First-principles data

Task: estimate the PET-MAD-S 1.6 (machine-learned potential) result for BaSrGe2 in Pmc21.
Answer: bulk modulus K 38 GPa

Q: What does PET-MAD-S 1.6 (machine-learned potential) give for rhombohedral Ca4Pd2Au in R-3m?
A: The bulk modulus K is 43 GPa.

Q: What does MACE-MPA-0 (machine-learned potential) give for monoclinic Hf2FeNi6 in C2/m?
A: The bulk modulus K is 176 GPa.

Task: estimate the MACE-MPA-0+D3(BJ) (machine-learned potential) result for SnWMoS6 in Cm.
Answer: bulk modulus K 49 GPa

Q: What does PET-OMAD-S (machine-learned potential) give for orthorhombic ZrTi3W2Si4 in Amm2?
A: The bulk modulus K is 175 GPa.

Q: What does DFT (r2SCAN) give for trigonal Mg2SeTe in P3m1?
A: The bulk modulus K is 43 GPa.

Q: What does DFT (PBEsol) give for tetragonal Sr2Ca2Bi2S in I4/mmm?
A: The bulk modulus K is 38 GPa.

Task: estimate the DFT (PBEsol) result for Fe2MoMn in Immm.
Answer: bulk modulus K 253 GPa

Task: estimate the PET-OMat-S (machine-learned potential) result for Sr4Rh2Au2CN in I4/mmm.
Answer: bulk modulus K 64 GPa

Q: What does PET-OMat-S (machine-learned potential) give for tetragonal Fe15GaAl4 in P4/mmm?
A: The bulk modulus K is 127 GPa.

Q: What does hybrid DFT (HSE06) give for tetragonal RbKH2I4 in I422?
A: The bulk modulus K is 9 GPa.

Task: estimate the PET-OMat-S (machine-learned potential) result for monoclinic ZnN6 in C2.
Answer: bulk modulus K 15 GPa

Task: estimate the DFT (PBEsol) result for PdPtNi2Si4 in Pm.
Answer: bulk modulus K 186 GPa

Task: estimate the PET-OMat-S+D3(BJ) (machine-learned potential) result for monoclinic Ga8Se3S5 in Cm.
Answer: bulk modulus K 34 GPa

Task: estimate the EAM (force field) result for ZrTiPt10 in C2/m.
Answer: bulk modulus K 204 GPa

Q: What does DFT (PBEsol) give for monoclinic Hf3TiRh4Si4 in Pm?
A: The bulk modulus K is 204 GPa.

Q: What does DFT (PBEsol) give for hexagonal Sc4GaAlN2 in P-6m2?
A: The bulk modulus K is 114 GPa.

Task: estimate the DFT (r2SCAN) result for rhombohedral La2YLuO6 in R3.
Answer: bulk modulus K 131 GPa

Q: What does PET-OMAD-S (machine-learned potential) give for orthorhombic Sr3Pd2Al9 in Immm?
A: The bulk modulus K is 58 GPa.

Task: estimate the DFT (PBEsol) result for rhombohedral Pt3Ag2 in R-3m.
Answer: bulk modulus K 214 GPa

Task: estimate the PET-OMAD-S (machine-learned potential) result for tetragonal Ca2ZnNSb in P4/mmm.
Answer: bulk modulus K 72 GPa

Q: What does SevenNet-l3i5 (machine-learned potential) give for monoclinic ScGaSi2O7 in C2?
A: The bulk modulus K is 157 GPa.

Q: What does DFT (r2SCAN) give for triclinic AgSnSiP3 in P1?
A: The bulk modulus K is 77 GPa.

Q: What does DFT (PBEsol) give for rhombohedral Ca4AgAu2Bi in R-3m?
A: The bulk modulus K is 38 GPa.

Q: What does SevenNet-0 (machine-learned potential) give for rhombohedral Y6LaSbO12 in R-3?
A: The bulk modulus K is 124 GPa.

Q: What does DFT (PBEsol) give for monoclinic In3P2As in Cc?
A: The bulk modulus K is 64 GPa.

Q: What does PET-MAD-S 1.6+D3(BJ) (machine-learned potential) give for CuAlSe2 in C2?
A: The bulk modulus K is 32 GPa.
Experimentally, CuAlSe2 (chalcopyrite, I-42d) has a bulk modulus of 84 GPa.

Q: What does DFT (r2SCAN) give for wurtzite cadmium oxide in P6_3mc?
A: The bulk modulus K is 100 GPa.
Experiment gives CdO (Fm-3m) a bulk modulus of 147 GPa (powder, high-pressure X-ray diffraction).

Task: estimate the PET-OMat-S (machine-learned potential) result for rhombohedral MgHfN2 in R-3m.
Answer: bulk modulus K 179 GPa

Task: estimate the MACE-MPA-0 (machine-learned potential) result for orthorhombic Ru2Ni3Al3Si2 in Amm2.
Answer: bulk modulus K 206 GPa

Task: estimate the DFT (r2SCAN) result for orthorhombic Mn3Al3SiGe2 in Fmm2.
Answer: bulk modulus K 175 GPa

Task: estimate the hybrid DFT (HSE06) result for orthorhombic CaN6 in Fddd.
Answer: bulk modulus K 47 GPa
Measurements on CaN6 (Fddd) find a bulk modulus of 31 GPa.